Formula  Symmetry  System  Functional  Remark  Result  lab value
BaCaSb3  Pnna  -  r2SCAN+rVV10  -  volume 32.8 A^3/atom  -
NbPt3  P21/m  -  DFT-r2SCAN  -  shear modulus of elasticity 107 GPa; Young's modulus 284 GPa  -
orthorhombic Cd2ZnSe2S  Cmc2_1, no. 36  Mg_i defect  r2SCAN+rVV10  with one Cd atom pushed out of its site, with the framework broken  Mg–host binding energy for a single guest atom -1.08 eV  -
tetragonal YPd4Al8  I4/mmm, no. 139  -  r2SCAN+rVV10  -  elongation of the Wulff shape 1; ECS flatness 1.03; fractional area of the dominant set of symmetry-equivalent faces on the Wulff polyhedron 25 %; surface energy weighted by Wulff facet area fractions 1.73 J m⁻²; energy of formation for a particle 5 nanometres in size -0.532 eV per atom; equilibrium morphology sphericity 0.97  -
monoclinic Ba2CdCl6  P2_1/c, no. 14  -  r2SCAN+rVV10  -  shear modulus of elasticity 12 GPa; Young's modulus 32 GPa  -
orthorhombic TiFe14Ga  Cmmm, no. 65  Va_Fe^× defect, Fe-rich conditions  DFT-r2SCAN  -  formation energy 1.51 eV  -
triclinic Ge8Se7S  P-1, no. 2  (-112) slab  r2SCAN+D4  -  surface formation energy 0.31 J m⁻²  -
trigonal Bi4SiSe7  P-3m1, no. 164  H_i defect  a hydrogen-like model (on r2SCAN+rVV10's band mass)  a hydrogen-like estimate  ionization energy of the deepest defect level, measured from the nearer band edge 0.00 eV; donor level below the CBM 0.00 eV  -
beta-ZnMoO4  -  (010) slab  DFT-r2SCAN  -  IP 7.42 eV  -
NbSiO4  I41/a  -  DFT-r2SCAN  -  volume 9.4 A^3/atom  -
Cd4Te3S  P-4m2  -  r2SCAN+rVV10  -  net magnetic moment μ 0.00 μ_B/atom  -
MnHf7Zr8O32  Fmm2  -  DFT-r2SCAN  -  E_f -3.60 eV per atom  -
monoclinic Cu6Zn3Sn3Se4S8  Cm, no. 8  -  DFT-HSE06  -  calculated minimum vertical gap between the valence and conduction bands 0.93 eV  -
monoclinic Gd4Ni3C5  C2/m, no. 12  (001) slab  DFT-r2SCAN  on (001), next to Gd  energy barrier for H2 dissociation from the molecularly adsorbed state (r²SCAN) 0.16 eV; energy of the H2 dissociation transition state with the r2SCAN functional -0.08 eV  -
CaLu2Co9  R-3m  (10-11) surface  DFT-r2SCAN  -  WF 2.98 eV  -
ScAgGe  P63/mmc  no spin  DFT-r2SCAN  -  volume 18.4 A^3/atom  -
Li4Zr3O8  P2/c  -  DFT-r2SCAN  -  self-trapped electron level depth 1.53 eV; self-trapping energy of the electron polaron 0.30 eV; depth of the self-trapped electron level on Zr 1.53 eV  -
beta-PdCu  -  (110) slab  DFT-r2SCAN  on (110), next to Cu and Pd  E_ads(dissociated H2O, adjacent fragments, r2SCAN) -0.19 eV  -
Bi3In5S12  P-1  -  DFT-HSE06  -  net magnetic moment μ 0.00 μ_B/atom  -
GaN  -  S_N defect  a hydrogen-like model (on r2SCAN's band mass)  a hydrogen-like estimate  EC − ED (HSE06) 0.03 eV; HSE06 trap depth of the deepest defect level, relative to the nearest band edge 0.03 eV  -
cubic Sc2Pd21P6  Fm-3m, no. 225  -  DFT-r2SCAN  -  bulk modulus B 176 GPa  -
K7Al2Sb5  P21/m  -  r2SCAN+rVV10  -  volume 33.4 A^3/atom  -
hexagonal Zr2SbP  P6_3/mmc, no. 194  -  DFT-r2SCAN  -  net magnetic moment μ 0.00 μ_B/atom  -
hexagonal SrHgGe  P6_3mc, no. 186  -  DFT-r2SCAN  -  bulk modulus B 44 GPa  -
tetragonal Zr2N  P4_2/mnm, no. 136  (221) slab  DFT-r2SCAN  -  WF 3.15 eV  -
tetragonal MgTi2Si2  P4/mbm, no. 127  -  DFT-r2SCAN  -  shear modulus of elasticity 71.3 GPa; Young's modulus 178 GPa  -
tetragonal TiW7  P4/mmm, no. 123  -  DFT-r2SCAN  55% if the elements aren't told apart  fractional area of the dominant set of symmetry-equivalent faces on the Wulff polyhedron 35.5 %  -
rhombohedral Bi2MnTe4  R-3m, no. 166  -  DFT-HSE06  -  calculated band gap 1.13 eV  band gap = 0.17 eV (single crystal, 30 K, infrared interband onset)
Ag4BiIn3(SeO4)8  C2/m  (20-1) surface  DFT-r2SCAN  -  surface formation energy 0.28 J m⁻²  -
Sc2In4O9  P-3c1  -  DFT-r2SCAN  -  bulk modulus B 181 GPa  -
tetragonal CdGa2SnAs4  I-42m, no. 121  -  DFT-PBEsol  -  surface energy weighted by Wulff facet area fractions 0.607 J m⁻²; fractional area of the dominant set of symmetry-equivalent faces on the Wulff polyhedron 42 %; ECS flatness 1.01; elongation of the Wulff shape 1; equilibrium morphology sphericity 0.95; energy of formation for a particle 5 nanometres in size -0.061 eV per atom  -
monoclinic Cu2Ga2Te3S  C2, no. 5  Co_Cu defect  r2SCAN+rVV10, against HSE06's band edges  -  donor level below the CBM 1.06 eV; ionization energy of the deepest defect level, measured from the nearer band edge 0.41 eV; defect luminescence band maximum 0.92 eV; classical capture barrier 1.42 eV  -